When the (0001) surface of W-Co compound WCo₇ (P6̄m2) (outermost layer WCo₃, subsurface 4 Co) is calculated with DFT-r2SCAN, the work function is 5.12 eV.

When the (001) surface of calcium iron arsenide (CaFe₂As₂) (I4/mmm) (outermost layer As, subsurface 2 Fe) is calculated with DFT-r2SCAN, the work function is 5.45 eV. When it is measured, the work function is 2.7 eV (122-type iron arsenide, (001) face, photoemission spectroscopy).

We ran DFT-r2SCAN on Ni₈GeSi₇ (010) (P1̄) (outermost layer Ni, subsurface Si and Ge) and found that its work function is 4.66 eV.

When the (111) surface of Sm-Cu-Ag compound SmCu₄Ag (F4̄3m) (outermost layer Ag, subsurface Cu) is calculated with DFT-r2SCAN, the work function is 4.30 eV.

When L1₁-ordered CuPt (101̄1) (outermost layer Cu, subsurface Pt) is calculated with DFT-r2SCAN, the work function is 4.88 eV.

When the (100) surface of gadolinium tin oxide (Gd₈Sn₃O₈) (C2/m) (outermost layer O, subsurface Gd) is calculated with DFT-r2SCAN, the work function is 3.24 eV.

When the (100) surface of W-Mo compound W₄Mo₅ (I4/mmm) (outermost layer W₂Mo, subsurface W₂Mo) is calculated with DFT-r2SCAN, the work function is 3.97 eV.

When Fe₅Si₂B (110) (I4/mcm) (outermost layer Fe₂Si₂, subsurface 2 Fe) is calculated with DFT-r2SCAN, the work function is 4.63 eV.

We ran r2SCAN+rVV10 on the (0001) surface of Gd-Fe-Bi compound Gd₆FeBi₂ (P6̄2m) (outermost layer Gd₃Fe, subsurface Gd₃Bi₂) and found that its work function is 3.12 eV.

We ran DFT-r2SCAN on the (100) surface of Sr-Pd compound Sr₂Pd (Pnma) (outermost layer Sr, subsurface Sr and Pd) and found that its work function is 2.59 eV.

We ran DFT-r2SCAN on the (110) surface of Y2Co3Si5 (Ibam) (ending in half a plane of Y over Si) and found that its work function is 3.84 eV.

When Sn₅Zn₂Hg₃Cu₁₀S₂₀ (001) (C2) (outermost layer Hg, subsurface S, Cu, S, Sn and S) is calculated with DFT-r2SCAN, the work function is 5.56 eV.